Computed values

compound & space group & system & measured & functional & remark & calculated bandgap [eV] \\
\hline
Na2GeO3 & Cmc21 & +3% biaxial strain in the (001) plane, other dimensions held & - & HSE06@PBE & - & 4.71 \\
rock-salt SrO & Fm-3m & - & band gap = 5.8 eV & HSE03 & - & 4.50 \\
GeSi$_{2}$N$_{4}$ & P2$_{1}$/m, #11 & uniaxial strain ∥ [001]: +1%, transverse dimensions constant & - & HSE06@PBE & - & 4.86 \\
VMo2N3 & R32 & - & - & DFT (PBE) & - & 0.00 \\
Li$_{2}$BiNbO$_{6}$ & R$\bar{3}$, #148 & under 2 GPa & - & HSE06 hybrid DFT & - & 2.66 \\
InGa$_{2}$P$_{2}$As & P3m1, #156 & under 6 GPa & - & GW (G₀W₀@PBE) & - & 1.04 \\
Li$_{2}$HN & R3m, #160 & - & - & r2SCAN meta-GGA & - & 3.23 \\
YGaN$_{2}$ & R$\bar{3}$m, #166 & in the unit cell of YInN$_{2}$ & - & HSE06@PBE & - & 1.66 \\
ordered CdS$_{0.25}$Se$_{0.25}$Te$_{0.5}$ & Pm, #6 & under 1.5 GPa & - & HSE06@PBE & - & 1.08 \\
ordered GeS$_{0.25}$Se$_{0.75}$ & Pm, #6 & uniaxial strain ∥ [010]: -2.25%, transverse dimensions constant & GeS0.25Se0.75 (alloy, Pnma): band gap = 1.27 eV (nanostructure, diffuse reflectance) & HSE06@PBE & doubtful: the step to a band edge, which was taken from another method's bands, may not hold here & 0.94 \\
SnSi$_{6}$C$_{7}$ & R3m, #160 & - & - & DFT (PBE) & - & 0.46 \\
PrOCl & P4/nmm, #129 & ε$_{biax}$ = +3% in the (001) plane & - & DFT (PBE) & - & 0.00 \\